DFT results

MACE-MPA-0 (machine-learned potential) predicts that Fe2Ni3Pt3 (P4mm) (+0.75% biaxial strain in the (001) plane) has a cell volume per atom of 13.3 A^3/atom.
DFT-PBEsol gives PbSeSnTe (P4/mmm) (-3% biaxial strain in the (001) plane) a cell volume per atom of 28.4 A^3/atom.
DFT-PBE predicts that O6PbSrTi2 (Pmm2) (+2.4% uniaxial strain along [010]) has a cell volume per atom of 13.6 A^3/atom.
DFT-PBE gives Rb2CoAs2 (Cmcm) a cell volume per atom of 30.3 A^3/atom.
Experimentally, LaTiO3 (Pm-3m) has a volume of 12.05 Å³/atom (diffraction). DFT-r2SCAN gives cubic LaTiO3 (Pm-3m) a cell volume per atom of 12.2 A^3/atom.
PET-OMat-S+D3(BJ) (machine-learned potential) gives Hf3Si3P8 (C2) a cell volume per atom of 19.3 A^3/atom.
DFT-PBEsol gives Nb2O10PTa (Pm) a cell volume per atom of 13.0 A^3/atom.
PET-OMAD-S+D3(BJ) (machine-learned potential) gives LaO3Y (P3m1) (-0.75% uniaxial strain along [0001]) a cell volume per atom of 14.5 A^3/atom.
MACE-MPA-0 (machine-learned potential) gives AlC5Ta3Zr (R3m) a cell volume per atom of 11.3 A^3/atom.
DFT-PBEsol predicts that C2N3Zr5 (C2/m) has a cell volume per atom of 12.2 A^3/atom.
Experiment gives B2Ti (P6/mmm) a volume of 8.55 Å³/atom (diffraction). vdW-DF-cx predicts that hexagonal B2Ti has a cell volume per atom of 8.5 A^3/atom.
PET-MAD-S 1.6 (machine-learned potential) gives ordered InP0.5Sb0.5 (P4/mmm) a cell volume per atom of 24.6 A^3/atom.
MACE-MPA-0 (machine-learned potential) gives InNaO (P4/mmm) a cell volume per atom of 16.7 A^3/atom.
DFT-PBE predicts that AgCuLa2Sb4 (P-4m2) has a cell volume per atom of 26.1 A^3/atom.
As measured, GaHO2 (Pnma) has a volume of 8.21 Å³/atom (303 K, diffraction). MACE-MPA-0 (machine-learned potential) gives GaHO2 (P213) a cell volume per atom of 7.7 A^3/atom.
rigid-ion Morse (force field) predicts that ordered Ge0.5Si0.5O2 (C2) (+4.5% biaxial strain in the (001) plane) has a cell volume per atom of 19.6 A^3/atom.